[r2SCAN+rVV10] Hg0.371Zn0.629Se (space group F-43m), random alloy: volume = 24.6 Å³/atom
[r2SCAN+rVV10] Pb0.733In0.267Te (space group Fm-3m), random alloy: volume = 33.0 Å³/atom
[r2SCAN+U] Ca0.25Sr0.75V3O7 (space group Pnma), random-alloy phase: volume = 13.5 Å³/atom
[r2SCAN+rVV10] AgC2N3 (space group P3121): volume = 13.3 Å³/atom [measured: AgC2N3 (Pnma): volume = 14.53 Å³/atom (diffraction)]
[r²SCAN] Ir2 La6 O1 (space group P2_1/c): volume = 27.7 Å³/atom
[r2SCAN+rVV10] Sr2PdAl (space group R3m): volume = 33.8 Å³/atom
[r²SCAN] As1 Mn1 V1 (space group P4/nmm): volume = 14.9 Å³/atom [measured: volume = 14.97 Å³/atom (diffraction)]
[r²SCAN] Al0.746Pd0.254 (space group Fm-3m), random-alloy phase: volume = 15.1 Å³/atom
[r²SCAN] Ni2.25Co0.75B (space group Pnma), random alloy: volume = 9.2 Å³/atom
[r2SCAN+U] Sr0.5Ba1.5Ti6O13 (space group C2/m), random-alloy phase: volume = 12.7 Å³/atom
[r²SCAN] P2 Pa1 (space group P4/nmm): volume = 19.6 Å³/atom
[r2SCAN+U] Fe2O(BO3) warwickite (space group P2_1/c): volume = 10.0 Å³/atom [measured: volume = 9.83 Å³/atom (diffraction)]
[r2SCAN+rVV10] Ta0.278Nb0.722S3 (space group P2_1/m), random-alloy phase: volume = 18.8 Å³/atom
[r²SCAN] Ca0.75Sr1.25SiO4 (space group P2_1/c), random-alloy phase: volume = 13.4 Å³/atom
[r2SCAN+U] Gd0.375Y0.625TiO3 (space group Pnma), random-alloy phase: volume = 11.7 Å³/atom
[r2SCAN+rVV10] F8 In1 Zn2 (space group P-1): volume = 12.6 Å³/atom